Computed values

| Crystal | Space group | System | Functional | Result | measured |
|---|---|---|---|---|---|
| monoclinic BaSeO3 | P21/m, monoclinic | - | r2SCAN+rVV10 | ΔHf -2.12 eV/atom | formation enthalpy = -1041 kJ/mol |
| ZnAs | Pbca | (001) surface | r2SCAN+rVV10 | surface energy γ 0.71 J/m2 | - |
| Ti4TaOs | P3m1 | - | r2SCAN | maximum on-site magnetic moment 0.34 μB; saturation magnetization 0.02 T; abs((N_↑ − N_↓)/(N_↑ + N_↓)) at EF 17 % | - |
| cubic Ti4Co7Ge6 | Im-3m, cubic | - | r2SCAN | elastic shear modulus 107 GPa; modulus of elasticity in tension 267 GPa | - |
| rhombohedral MgIn2SnO6 | R3, rhombohedral | carriers: holes | a thermal average over PBEsol's bands (fitted to HSE06's) | hole conductivity effective mass (HSE06 bands) 2.738 mₑ | - |
| Fe7Co2 | P-3m1 | (12-33) surface | r2SCAN | workfunction 4.18 eV | - |
| Ta2Cr3Si | P63/mmc | - | the bands' velocities (r2SCAN, with PBEsol's spin-orbit correction) | ħω_p (r2SCAN, incl. any SOC correction) 2.49 eV | - |
| monoclinic Gd4Te7 | P2, monoclinic | temperature: 300 | r2SCAN+rVV10 | four-phonon scattering fraction for heat-carrying modes at 300 K from the Boltzmann transport equation with r2SCAN 7.0 %; phonon MFP at 50% of cumulative κL at 300 K from the Boltzmann transport equation with r2SCAN 14.2 nm | - |
| tetragonal HgZnTe2 | I-42d, tetragonal | - | Boltzmann equation in r2SCAN+rVV10 | proportion of κL due to wave-like phonon tunnelling at 300 K (Boltzmann equation, r2SCAN) 8.14 %; ratio of κL in the most conductive direction to that in the least conductive at 300 K (Boltzmann transport, r²SCAN) 1.07; 300 K lattice thermal conductivity (LTC) in the lowest-κ direction from r2SCAN Boltzmann transport calculations 1.05 W/m-K; average frequency-normalised phonon linewidth at 300 K (Boltzmann transport, r2SCAN) 4.10 %; isotropic average of the lattice thermal conductivity tensor at 300 K (Boltzmann transport, r2SCAN meta-GGA) 1.07 W/m-K | - |
| cubic Sr2Ir | Fm-3m, cubic | (110)-oriented surface | r2SCAN | surface energy γ 0.63 J/m2 | - |
| monoclinic Cu2GeSe3 | Cc, monoclinic | - | HSE06 | calculated band-gap energy 0.46 eV | band gap = 0.81 eV (300 K, optical absorption edge) |
| rhombohedral Sr2Zr7O16 | R-3, rhombohedral | - | r2SCAN | calculated band-gap energy 4.58 eV | - |